formula	symmetry	case	theory	remark	top zone-centre optical mode [cm^-1]	experiment
ordered CdBeS1.5Se0.5	Pmm2	-	PET-OMat-S (machine-learned potential)	without LO-TO splitting	544	-
ordered In0.5Al0.5N	P3m1	-	PBEsol	without LO-TO splitting	707	-
Ir2CdAl	P4/mmm	-	HSE06	without LO-TO splitting	354	-
ScSbO4	P21/c	-	MACE-MPA-0 (machine-learned potential)	without LO-TO splitting	743	-
TeO2	Fdd2	-	PET-OMAD-S (machine-learned potential)	without LO-TO splitting	670	TeO2 (P41212): highest zone-centre phonon 786 cm⁻¹ (at 85 K, by Raman scattering, on a single crystal)
ZrNiAl-type LaPdSn	-	-	r2SCAN	without LO-TO splitting	167	-
CSe	Pnma	P = 1.5 GPa	HSE06+D3	without LO-TO splitting	1097	-
Hg4S2SeTe	Cm	on the lattice of Cd4S2SeTe	r2SCAN	without LO-TO splitting	260	-
B2 CoGa	Pm-3m	+1% strain applied along the [001] axis	r2SCAN	without LO-TO splitting	246	-
half-Heusler HfPtGe	-	uniaxial strain ∥ [001]: +3.6%, transverse dimensions constant	HSE06	without LO-TO splitting	178	-
AgSbSe	Pnma	-	r2SCAN	without LO-TO splitting	229	-
CsYO2	R-3m	-	SG4	without LO-TO splitting	457	-
TaSe2	P-6m2	-1% biaxial strain in the (0001) plane	rVV10	without LO-TO splitting	257	-
Au2In2Sb	P-3m1	-1.5% strain applied along the [11-20] axis	PBEsol	without LO-TO splitting	139	-
Mg5ZnTe6	P-31m	-	PBEsol+D3(BJ)	without LO-TO splitting	315	-
PbCd3Se3Te	Pmm2	(010)-plane biaxial strain: -3%	PBEsol	without LO-TO splitting	189	-
ordered Sn0.875Si0.125	R3m	-	PBEsol	without LO-TO splitting	310	-
InP3Sb4	Cm	on the lattice of InB3Sb4	PBEsol	without LO-TO splitting	432	-
PbMgSSe	P63mc	P = 1 GPa	r2SCAN+rVV10	without LO-TO splitting	344	-
BaSrCdCl6	Imm2	-	r2SCAN	without LO-TO splitting	224	-
NaCa2SbO	P4/mmm	-	PBEsol	without LO-TO splitting	361	-
Cd3ZnTe4	Amm2	+3% uniaxial strain along [100]	bond-order (force field)	without LO-TO splitting	220	-
Ta2Nb	I4/mmm	-	HSE06	without LO-TO splitting	185	-
ordered Hf0.5Zr1.5Ni	P4mm	-	HSE06	without LO-TO splitting	226	-
BaCdPt2In	F222	-	r2SCAN	without LO-TO splitting	143	-
GaSbTeO6	P312	-	r2SCAN	without LO-TO splitting	669	-
V5Ni	Cmmm	at 1.5 GPa	PBEsol	without LO-TO splitting	308	-
FeCoAl2	Fm-3m	P = 15 GPa	PBEsol	without LO-TO splitting	411	-
GaNbO4	F-43m	-	PBEsol	without LO-TO splitting	1015	-
ordered GaP0.75As0.25	P3m1	-	PBEsol	without LO-TO splitting	374	-
ordered CuHgGaTe0.5S2.5	P1	-	r2SCAN	without LO-TO splitting	349	-
PdCu2Sn4	R-3m	-	SevenNet-0 (machine-learned potential)	without LO-TO splitting	181	-